Simulation summary

1. Al2ScB4 (Immm): anisotropic Eliashberg theory in r2SCAN Tc (anisotropic Eliashberg, r2SCAN) 0.0 K
2. InMg2N (P63/mmc): r²SCAN net spin moment 0.00 μ_B/atom
3. Cs2Te2S (P21): r2SCAN+rVV10 (remark: without LO-TO splitting) highest-frequency Γ mode without LO–TO splitting 314 cm^-1
4. AlTi2B2 (R-3m): r2SCAN+rVV10 average volume per atom 12.0 Å³ per atom
5. strontium germanate (Pm-3m): r²SCAN effective hole mass mh* along the direction of largest mass 1.72 mₑ, separation ΔE between the top valence band and the next lower band at the hole band edge 0.00 eV, minimum interband spacing to the next-higher band over near-edge electron states 5.00 eV, minimum splitting between the top two valence bands near the VBM 0.00 eV
6. sodium gallium hydride (Cmcm): r2SCAN+rVV10 density ρ 2.12 g/cm3, E_compound − E_competing phases -15 meV atom⁻¹, atomization energy per atom 2.42 eV atom⁻¹
7. gallium(III) sulfide (R-3m): r2SCAN+D4 average volume per atom 18.9 Å³ per atom [observed: Ga2S3 (Cc): volume 21.34 Å³/atom (294 K, diffraction)]
8. PbTlSr (P63/mmc): r²SCAN density ρ 8.42 g/cm3, E_compound − E_competing phases 83 meV atom⁻¹, atomization energy per atom 2.64 eV atom⁻¹, DOS(EF) 0.55 per eV per atom
9. sulfur tetrachloride (P2/c): r2SCAN+rVV10 ΔEf -0.32 eV atom⁻¹
10. Pd2ZrLu (Fm-3m): PBEsol with the coupling to phonons electronic heat capacity coefficient γel 11.33 mJ/(mol K²)
11. indium selenide bromide (Pmmn): r2SCAN+rVV10 (remark: or more) effective hole mass mh* along the direction of largest mass 50 mₑ
12. NiCaAs (I41md): r²SCAN mean absorption cross section per unit volume of a small sphere in water at wavelengths from 700 to 1350 nm 8.0 μm² per μm³, mean absorption cross section per unit volume of a small sphere in water at wavelengths from 400 to 700 nm 31.8 μm² per μm³